{"formula": "B₂PTa₅", "sg": "Fmmm", "case": "cobalt substitutional on tantalum (4-fold site), 1 in 20", "xc": "LDA", "remark": "doubtful: it includes the strain energy of another functional's geometry", "ΔE_sub [eV]": 0.38}
{"formula": "MoTe₈VW₂", "sg": "Pmm2", "case": "gallium substitutional on tungsten (site 1 of 2), 1 in 4", "xc": "HSE06", "net spin magnetic moment per cell [μ_B]": 2.995, "largest atomic spin magnetic moment [μ_B]": 1.878}
{"formula": "Sc4SnBiN2", "sg": "P-6m2", "case": "(11-20) surface, 6.6 Å film", "xc": "HSE06", "remark": "doubtful: it includes the strain energy of another functional's geometry", "surface energy σ [J/m2]": 1.22}
{"formula": "BrCl", "sg": "Cmcm", "case": "neutral Br vacancy, 32-atom cell", "xc": "r²SCAN+D3(BJ)", "average outward displacement of the defect's nearest neighbors [angstrom]": -0.239, "max. displacement of host atoms [angstrom]": 0.246}
{"formula": "Cu8In", "sg": "I4/mmm", "case": "(100) surface, 3.9 Å film", "xc": "r2SCAN", "DOS near E_F (about ±0.2 eV) [states/eV per atom]": 0.331}
{"formula": "LiCaCoH6", "sg": "F-43m", "case": "(110) surface, 4.7 Å film", "xc": "PBEsol", "EA [eV]": 2.38}
{"formula": "Mo₂NiW₃", "sg": "Amm2", "case": "(010) slab, 4.8 Å film", "xc": "HISS", "vacuum work function [eV]": 4.17}
{"formula": "Se₁₂Ta₇", "sg": "C2/m", "case": "phosphorus substitutional on selenium (site 2 of 4), 1 in 24", "xc": "rVV10", "DOS near E_F (about ±0.4 eV) [states/eV per atom]": 0.557}
{"formula": "CdS₂Se₄Zn₅", "sg": "P3m1", "xc": "PBEsol", "computed width of the largest electronic gap close to E_F [eV]": 1.195, "computed HOMO-LUMO gap [eV]": 1.195}
{"formula": "tungsten trioxide", "sg": "P6₃/mcm", "case": "neutral oxygen-site vacancy (next to 1 W), 24-atom cell", "xc": "HSE06", "computed width of the largest electronic gap close to E_F [eV]": 2.134, "computed HOMO-LUMO gap [eV]": 0.000, "lab value": "WO3 (P21/c): band gap 2.7 eV (n-type)"}
{"formula": "Sc4GeS3", "case": "(100) film, about 8 Å thick, with In for the outermost Sc", "xc": "r2SCAN", "DOS near E_F (about ±0.2 eV) [states/eV per atom]": 0.267}
{"formula": "STeW", "sg": "F4̄3m", "case": "(001) slab, 10.2 Å film", "xc": "r²SCAN+D3(BJ)", "DOS near E_F (about ±0.2 eV) [states/eV per atom]": 0.539}
{"formula": "CoFePd₂", "sg": "I4/mmm", "xc": "EAM (force field)", "remark": "without LO-TO splitting", "highest Γ-point phonon frequency [1/cm]": 252}
{"formula": "Al₃PdRh₂Zr₃", "sg": "P6̄2m", "case": "(101̄0) slab, 18.5 Å film", "xc": "r2SCAN", "vacuum work function [eV]": 3.86}
{"formula": "Al₂CaZn₂", "sg": "I4/mmm", "xc": "r2SCAN", "length of lattice vector a [angstrom]": 4.115, "unit-cell parameter c [angstrom]": 11.22, "density [g/cm^3]": 3.931, "mean nearest-neighbour distance [angstrom]": 2.651, "average nearest-neighbor distance around Al (CN = 8) [angstrom]": 2.751, "lab value": "a = 4.127, c = 11.671 Å"}
{"formula": "IrMn₅", "sg": "P6̄2m", "case": "(101̄0) slab, 11.3 Å film", "xc": "PBEsol", "DOS near E_F (about ±0.2 eV) [states/eV per atom]": 1.231}